First-principles data

HSE06@PBE predicts that a nanosheet of MoSSe (ε_biax = -1% in plane) has a theoretical E_gap of 2.26 eV.
HSE gives a nanosheet of In₂TeSe (ε_biax = +1% in plane) a theoretical E_gap of 2.01 eV.
GGA-PBEsol gives a nanosheet of InGaS₂ (remark: doubtful) a conduction band minimum below the vacuum level of 4.50 eV.
DFT-LDA predicts that rhombohedral In₆GaAs₇ (space group R3m) (under biaxial strain of +0.5% in the (0001) plane) has a strain energy per atom of 0.531 meV atom⁻¹ and an average in-plane stress (σ_xx + σ_yy)/2 (tensile > 0) of 0.621 GPa.
PBE+D3(BJ) gives BiSbTe3 (space group R3m) (+0.75% uniaxial strain along [1-100]) a lattice constant a of 4.353 Å, a cell length c of 29.95 Å, a D_calc of 7.268 g/cm³, a mean NN distance of 3.064 Å, a shortest Sb–neighbor distance in the first coordination shell of 3.014 Å and a d_max from Sb to its first coordination shell of 3.165 Å.
rVV10 gives tetragonal SnCdO₂ (space group P4mm) a D_calc of 6.079 g/cm³, a mean NN distance of 2.254 Å, a lattice constant a of 4.041 Å and a mean Cd-site bond distance (CN = 4) of 2.255 Å.
r2SCAN+D3(BJ) gives orthorhombic SnSiO₄ (space group Cmmm) (shear strain of +6.75% between the [001] and [010] directions) (remark: without LO-TO splitting) a top zone-centre optical mode of 870 cm⁻¹.
GGA-PBEsol gives a nanosheet of Ge₂NBr a conduction band minimum below the vacuum level of 4.27 eV.
PET-MAD-S 1.6+D3(BJ) (machine-learned potential) predicts that monoclinic HfSnS₄ (space group P2/m) (remark: without LO-TO splitting) has a top zone-centre optical mode of 339 cm⁻¹.
GGA-PBEsol gives rhombohedral Cd₄ZnTe₅ (space group R3m) a theoretical E_gap of 0.63 eV. As measured, Cd0.8Zn0.2Te (alloy, F-43m) has an optical gap of 1.57 eV (300 K, transmission cut-on energy, optical transmission).
r²SCAN predicts that trigonal WTaSSe₃ (space group P3m1) has an electronic density of states near the Fermi level (within about 0.2 eV) of 0.443 states/eV per atom.
PET-MAD-S 1.6 (machine-learned potential) predicts that tetragonal Cs₂LiAlI₆ (space group P4/mmm) has an elastic stiffness c44 of 7.04 GPa.
HSE06@PBE predicts that monoclinic Mg₂Cd₂P₂BrCl (space group C2) (+1% axial strain in the [010] direction) has a theoretical smallest valence-to-conduction band gap at the same k-point of 2.695 eV.
PET-OMat-S (machine-learned potential) gives orthorhombic Cu₂ZnSnSe₄ (space group Amm2) a volume per atom of 23.9 A^3/atom. As measured, Cu2ZnSnSe4 (I-42m) has a volume of 22.93 Å³/atom (diffraction).
HSE06@PBE predicts that tetragonal BeS (space group P4₂/mnm) has a theoretical E_gap of 4.31 eV. In the lab, BeS (F-43m) shows a band gap of 5.5 eV.
MACE-MPA-0 (machine-learned potential) gives rhombohedral Ta₂Mo₄Co₇ (space group R3m) a K_0 of 220 GPa.
GGA-PBEsol predicts that FeB-type HfSi (under biaxial strain of +2.4% in the (100) plane) (remark: doubtful) has a strain energy per atom of 16.57 meV atom⁻¹.
MACE-MPA-0 (machine-learned potential) gives tetragonal GaGeSbSe₄ (space group I4̄m2) a minimum optical phonon frequency ω_min at the Γ point (imaginary modes negative) of -77.06 cm⁻¹.
HSE06@PBE predicts that SnGe2SiO8 (space group C2/m) (+0.5% biaxial strain in the (001) plane) has a theoretical smallest valence-to-conduction band gap at the same k-point of 3.734 eV.
GGA-PBEsol gives trigonal Ta₂WNbP₄ (space group P3m1) a theoretical E_gap of 0.00 eV.
GGA-PBEsol gives trigonal Cd₂SSe (space group P3m1) (under biaxial strain of -1.5% in the (112̄0) plane) an out-of-plane strain normal to (112̄0) of 1.768 %.
SevenNet-l3i5 (machine-learned potential) predicts that trigonal RuRhCo₂ (space group P3m1) has a minimum optical phonon frequency ω_min at the Γ point (imaginary modes negative) of 84.33 cm⁻¹.
rigid-ion Morse (force field) predicts that MgTiO3 (space group R3m) (remark: doubtful: the cell is unstable against strain in DFT) has an isotropic shear modulus μ (Hill approximation) of 30.31 GPa, a modulus of elasticity (Hill average) of 84.82 GPa and a VRH Poisson's ratio of 0.399.
PET-OMat-S (machine-learned potential) gives rutile HfO2 (space group P42/mnm) a minimum optical phonon frequency ω_min at the Γ point (imaginary modes negative) of 93.77 cm⁻¹.
GGA-PBEsol gives α-Ga₂O₃ (space group R3̄c) (-1.5% axial strain in the [11̄00] direction) a lattice constant a of 4.957 Å, a cell length c of 13.51 Å, a D_calc of 6.430 g/cm³, a mean NN distance of 1.922 Å, a shortest O–neighbor distance in the first coordination shell of 1.920 Å and a d_max from O to its first coordination shell of 2.091 Å. In experiments on unstrained Ga2O3 (α (corundum), R-3c), a = 4.982, c = 13.433 Å and the density is 6.4762 g/cm³ (297 K, X-ray density).
PET-MAD-S 1.6 (machine-learned potential) gives magnesite (MgCO₃) (space group R3̄c) (under biaxial strain of +3% in the (0001) plane) a minimum optical phonon frequency ω_min at the Γ point (imaginary modes negative) of 201.8 cm⁻¹.
GGA-PBEsol predicts that orthorhombic SiSn (space group Imm2) has a K_0 of 60 GPa.
PET-OMAD-S (machine-learned potential) predicts that CsCl-type TiZn has a volume per atom of 14.9 A^3/atom.
r²SCAN gives tetragonal InGa₂Sb₃ (space group I4̄m2) (under biaxial strain of +1.2% in the (100) plane) a theoretical E_gap of 0.00 eV.
HSE predicts that monoclinic Mn₂SeTe (space group P2/m) (+1.5% axial strain in the [001] direction) has a total magnetic moment per atom of 0.00 μB per atom.
GGA-PBEsol gives rhombohedral RhPt (space group R3̄m) (under biaxial strain of -0.8% in the (0001) plane) an electronic density of states near the Fermi level (within about 0.2 eV) of 1.657 states/eV per atom, an average Fermi velocity of 4.355 10⁵ m/s, a strain energy per atom of 3.266 meV atom⁻¹ and an average in-plane stress (σ_xx + σ_yy)/2 (tensile > 0) of -4.246 GPa.
DFT-LDA gives rhombohedral ZrVC₂ (space group R3̄m) (-2.4% axial strain in the [112̄0] direction) a volume per atom of 10.4 A^3/atom.